First-principles data

1. Pt2Si [P63/mmc]: PBEsol calculated density 15.87 g/cm³, ⟨dNN⟩ 2.500 angstrom, lattice constant a 4.068 angstrom, c-axis lattice parameter 6.106 angstrom, average first-shell bond length around the Pt site 2.787 angstrom; vs experimental value: Pt2Si (α, ZrH2 type, I4/mmm): density = 15.196 g/cm³ (at 34 at.% Si, X-ray density)
2. Li4AgF5 [R-3m], +3% biaxial strain in the (0001) plane: PBE volume 10.0 Å³/atom
3. Na₆SbPTe₈ [Amm2]: r²SCAN volume 31.7 Å³/atom
4. Ta₂TiCN₂ [Amm2]: PET-MAD-S 1.6 (machine-learned potential) min. optical phonon freq. at Γ (imag. as negative) 168.5 cm⁻¹
5. Nb3TaCN3 [Pmm2]: PBE E_form -0.90 eV atom⁻¹
6. Tl₂CdSnTe₄ [I-42m], -1.5% axial strain in the [110] direction: MS2 calculated E_gap 0.51 eV
7. TaNb3S8 [P2/m], +1.5% biaxial strain in the (001) plane: PBEsol volume 19.2 Å³/atom
8. D019 Ti₃Al: LAK (remark: doubtful: it includes the strain energy of another functional's geometry) E_form -0.29 eV atom⁻¹; vs experimental value: formation enthalpy = -23.5 kcal/mol, or -0.255 eV/atom (298 K)
9. ordered Mg₀.₅Zn₀.₅Br₂ [Cmmm]: SevenNet-0 (machine-learned potential) (remark: without LO-TO splitting) top zone-centre optical mode 277 cm⁻¹
10. In₂AlAs₂Sb [P3m1]: PBE+D3+SOC calculated E_gap 0.00 eV
11. CsCdF₃ [Pm-3m], at the lattice parameters of CsMgF₃: r²SCAN ⟨dNN⟩ 2.271 angstrom, ⟨d⟩ from the Cd site to its 6 NNs 2.097 angstrom
12. Mg₃Al₂O₆ [R3m], (0001)-plane biaxial strain: -1.6%: PET-MAD-S 1.6 (machine-learned potential) elastic strain energy 5.943 meV per atom, average in-plane normal stress (+ tensile, − compressive) -5.843 GPa
13. cubic perovskite CsCaF3 [Pm-3m]: LDA volume 17.4 Å³/atom
14. raspite (PbWO4) [P21/c], +1% uniaxial strain along [100]: PBE volume 15.9 Å³/atom; vs experimental value: unstrained PbWO4 (P21/c): volume = 14.89 Å³/atom (diffraction)
15. CaMnS₂ [R3m]: PBEsol (remark: not the ground state) largest local spin magnetic moment μ_spin 4.271 μ_B
16. cubic CsPbBr3 [Pm-3m], +2.4% uniaxial strain along [110], other dimensions held: PBEsol calculated E_gap 1.46 eV
17. YInSi₂O₇ [C2], -1% axial strain in the [001] direction: HSE06@PBE calculated E_gap 5.23 eV
18. ordered InP₀.₅Sb₀.₅ [R3m], at 6 GPa: PBE relative volume variation -9.885 %
19. HfSi3O8 [C2], -1.6% uniaxial strain along [001]: PBE calculated lowest direct bandgap 5.157 eV
20. NaCsClI [P4/mmm]: r²SCAN+D3(BJ) volume 43.5 Å³/atom
21. ordered Ga₀.₅Al₀.₅N [R-3m]: PBEsol calculated lowest direct bandgap 2.747 eV
22. WC-type NbN [P-6m2]: PET-MAD-S 1.6 (machine-learned potential) (remark: without LO-TO splitting) top zone-centre optical mode 510 cm⁻¹
23. LiScS₂ [P3m1], (0001)-plane biaxial strain: -1%: vdW-DF calculated lowest direct bandgap 1.229 eV
24. NaLiClBr [R3m]: MACE-MPA-0 (machine-learned potential) volume 22.2 Å³/atom